First-principles data

Task: estimate the GGA-PBE result for CaFeCoAs₂ (calcium iron cobalt arsenide) (I-4m2).
Answer: mean atomic volume 17 A^3/atom

Q: What does GGA-PBEsol give for the (10-10) face of K₂TiF₆ (potassium titanium fluoride) (P-3m1) (slab thickness = 9.9 Å)?
A: The surface formation energy is 0.2 J/m2.

Task: estimate the GGA-PBE result for orthorhombic MnP (Pnma).
Answer: cell parameter a 5.189 angstrom, b-axis lattice constant 3.159 angstrom, unit cell dimension c 5.843 angstrom, crystal density 5.958 g cm⁻³, average nearest-neighbor distance 2.262 angstrom and shortest interatomic contact 2.262 angstrom
In the lab, it shows a = 5.26, b = 3.173, c = 5.916 Å (diffraction, on the paper's own axes) and a density of 5.776 g/cm³ (X-ray).

Q: What does GGA-PBEsol give for Si₇Ge (P-43m)?
A: The bulk modulus K is 91 GPa.

Q: What does GGA-PBEsol give for a (010)-oriented intermetallic PtNiCu₂ surface (C2/m) (slab thickness = 3.9 Å)?
A: The DOS near EF (about ±0.2 eV) is 0.915 states/eV per atom, the DOS spin polarization near EF is -52.14 % and the maximum local spin moment is 0.691 μB.

Task: estimate the SCAN result for SiGe₂N₄ (P2₁/m) (remark: doubtful: it includes the strain energy of another functional's geometry).
Answer: Ge₃N₄–Si₃N₄ mixing energy (P63/m endmembers as reference) 8.747 meV atom⁻¹

Task: estimate the DFT-LDA result for the (0001) surface of hexagonal Gd2O3 (P-3m1) (17.3 Å film).
Answer: calculated band-gap energy 2.8 eV
Experimentally, bulk Gd2O3 (cubic, Ia-3) has a band gap of 5.4 eV.

Q: What does GGA-PBEsol give for the (11-20) surface of Ca2N (R-3m) (7.1 Å film)?
A: The surface formation energy is 0.8 J/m2.